First-principles data

According to vdW-DF-cx, Au2 Cl6 Ra1 (Immm) has an atomic volume of 28 Å³ per atom. At the DFT-HSE06 level, Cl3 Rb1 (R-3m) (remark: doubtful: two programs disagree under PBEsol) shows a lattice parameter c of 21.28 angstrom. At the GFN1-xTB (tight binding) level, CuPt-ordered Ga0.5Al0.5As (pressurized to 0.5 GPa) shows an atomic volume of 23 Å³ per atom. According to DFT-PBEsol, Ge1 Mo1 O2 (R-3m) (uniaxial strain ∥ [11-20]: -2%) (remark: doubtful) has an electronic density of states near the Fermi level (within about 0.2 eV) of 0.335 states/eV per atom. According to r2SCAN+rVV10, S2 Se1 Te1 Zn4 (I-42m) has an electron effective mass of 0.17 mₑ. According to mBJ, ordered Cd0.8Mg0.2S (I-4m2) has a calculated minimum direct energy gap of 2.881 eV. At the DFT-PBEsol level, Co1 Ti5 (P4/mmm) shows a net magnetization of 0.0 μ_B/atom. At the DFT-PBEsol level, Ag1 Cs4 O2 Rb1 Te1 (P4/mmm) shows a calculated band gap of 1.2 eV. At the DFT-PBEsol level, Ba1 O7 Si2 Zr1 (C2) (remark: without LO-TO splitting) shows a highest phonon wavenumber at q = 0 (without LO–TO splitting) of 952 cm-1. According to PBEsol+DMFT, C1 N1 Nb1 Ta1 (Pmm2) (at the lattice parameters of TaWCN) has a calculated band gap of 0.0 eV. According to vdW-DF-cx, Pb3 Pt2 Se2 Te3 (R3m) has a formation energy of -0.3 eV/atom. According to DFT-HSE06, RbFeSe2 (C2/c) has a max. atomic spin moment ms of 3.736 Bohr magnetons. Experimentally, RbFeSe2 (C2/c) has an ordered moment of 2.66 μB (powder, for Fe, neutron diffraction).